C$_{6}$N$_{6}$O$_{3}$ (P2$_{1}$/c, #14); HSEsol; theoretical minimum direct energy gap: 5.032 eV
AlPTe$_{2}$Se$_{2}$ (P1, #1); PBEsol; ΔH$_{f}$: -0.18 eV/atom
Sc$_{4}$FeSeS$_{2}$ (P2/m, #10); SevenNet-l3i5 (machine-learned potential); ΔH$_{f}$: -1.29 eV/atom
CoNiP (P4/nmm, #129); PBEsol (remark: without LO-TO splitting); ω$_{max}$(Γ): 507 cm^-1
Pb$_{3}$CaO$_{4}$ (Cmmm, #65); MACE-MPA-0 (machine-learned potential); volume: 17.4 Å3/atom
CS2 (Pnma); r2SCAN+D3(BJ) (remark: doubtful); electron band mass: 1.45 mₑ
CsLaCdTe3 (Cmcm), -0.75% uniaxial strain along [100]; r²SCAN; volume: 40.8 Å3/atom; vs measured: unstrained CsLaCdTe3 (Cmcm): volume = 39.28 Å³/atom (293 K, diffraction)
Ag5SbO4Se (P4/nmm), on the lattice of Ag5PO4Se; rSCAN; DOS near E$_{F}$ (about ±0.4 eV): 0.074 states/eV per atom
KCO2H (Cmcm); HSE06; theoretical band-gap energy: 6.20 eV
LaYO$_{3}$ (R3, #146); PBEsol (remark: doubtful: a label or description may not fit the structure that was computed); relative energy vs. the R-3 ordering with 61% heteroatomic pairs: 0.415 meV per atom
LaIrBiO6 (P-31c), on the lattice of LaIrSbO6; HSE06; largest single-site spin moment (m$_{max}$): 0.728 Bohr magnetons
CdTiSO$_{6}$ (P-31c, #163); PBEsol (remark: without LO-TO splitting); ω$_{max}$(Γ): 815 cm^-1
C$_{18}$H$_{12}$AuS$_{12}$ (P-1, #2); optB86b-vdW (remark: doubtful: it includes the strain energy of another functional's geometry); ΔH$_{f}$: 0.05 eV/atom
C4H8N10O8 (P-1), at 3 GPa; r2SCAN+rVV10 (remark: doubtful); electron band mass: 4.04 mₑ
Hf$_{3}$NiC (Cmcm, #63); r²SCAN; DOS near E$_{F}$ (about ±0.2 eV): 0.607 states/eV per atom; arithmetic mean of the Voigt and Reuss shear moduli: 90.36 GPa; polycrystalline Young's modulus (Hill): 229.6 GPa; Poisson's ratio (Voigt–Reuss–Hill average): 0.271; longitudinal sound velocity v$_{l}$ (polycrystalline): 4.782 km s⁻¹; isotropic aggregate V$_{S}$: 2.682 km s⁻¹
Cd3SeTe2 (I-4m2), on the lattice of Hg3SeTe2; PBEsol (remark: without LO-TO splitting); ω$_{max}$(Γ): 164 cm^-1
Li$_{10}$Zn$_{4}$O$_{9}$ (P4$_{2}$/nmc, #137), biaxial ε$_{∥}$ = +0.5%, (001) plane; HSE06; electron band mass: 0.52 mₑ
CaFeIrGe$_{2}$ (I-4m2, #119), biaxial ε$_{∥}$ = -0.75%, (100) plane; PBEsol; DOS near E$_{F}$ (about ±0.2 eV): 0.693 states/eV per atom; spin polarisation of the electronic states near the Fermi level: -51.28 %; largest single-site spin moment (m$_{max}$): 0.846 Bohr magnetons; strain energy: 1.256 meV per atom; average in-plane stress (tensile positive): -1.627 GPa
TaMoRuIr5 (Pmm2); BLYP; DOS near E$_{F}$ (about ±0.2 eV): 0.519 states/eV per atom
Fe5Ni4Si3 (Imm2), Imm2 order with 50% unlike pairs; PBEsol; DOS near E$_{F}$ (about ±0.4 eV): 0.787 states/eV per atom; spin polarisation of the electronic states near the Fermi level: -24.35 %; largest single-site spin moment (m$_{max}$): 2.518 Bohr magnetons; relative energy vs. the Imm2 ordering with 67% heteroatomic pairs: -17.63 meV per atom
Sc3TiSn2N2 (P3m1), +1.6% biaxial strain in the (0001) plane, other dimensions held; r2SCAN+D3(BJ)-ATM; theoretical band-gap energy: 0.00 eV
Ti$_{5}$Co$_{6}$Cu (Immm, #71), uniaxial strain ∥ [001]: +3%, transverse dimensions constant; HSE06; DOS near E$_{F}$ (about ±0.4 eV): 0.409 states/eV per atom; strain energy: 10.58 meV per atom; tension-positive uniaxial stress: 8.857 GPa
B$_{2}$AsN (R3m, #160); HSE06 (remark: doubtful); theoretical band-gap energy: 0.29 eV
FeRhPd$_{2}$ (P4/mmm, #123), up-up-down spin configuration; SCAN+rVV10; DOS near E$_{F}$ (about ±0.4 eV): 0.924 states/eV per atom; spin polarisation of the electronic states near the Fermi level: 0.19 %; largest single-site spin moment (m$_{max}$): 3.484 Bohr magnetons
Ir$_{2}$SnPb$_{7}$ (Cm, #8), biaxial ε$_{∥}$ = +0.5%, (001) plane; r²SCAN; DOS near E$_{F}$ (about ±0.2 eV): 0.407 states/eV per atom; strain energy: 0.599 meV per atom; average in-plane stress (tensile positive): 0.664 GPa
IrRh$_{5}$Al$_{8}$ (P2/m, #10), biaxial ε$_{∥}$ = +1.5%, (001) plane; OFR2; DOS near E$_{F}$ (about ±0.4 eV): 0.430 states/eV per atom
C$_{14}$H$_{4}$Br$_{10}$ (P-1, #2), at 1 GPa; HSE06+D3; electron band mass: 0.63 mₑ
MoAu$_{5}$ (P-62m, #189), biaxial ε$_{∥}$ = +2%, (0001) plane; r²SCAN; net spin moment: 0.24 μ_B/atom
NbIr$_{2}$Al (Fm-3m, #225); RPA@PBEsol (remark: doubtful: it includes the strain energy of another functional's geometry); ΔH$_{f}$: -0.53 eV/atom
LiCoFeO$_{3}$ (C2, #5); rigid-ion Morse (force field) (remark: doubtful); volume: 8.8 Å3/atom
CsKRhF$_{6}$ (P3m1, #156), +4.5% [0001]/[1-100] shear strain; HSE06; net spin moment: 0.11 μ_B/atom
Ni$_{3}$Al (Cmmm, #65); LDA; DOS near E$_{F}$ (about ±0.2 eV): 0.870 states/eV per atom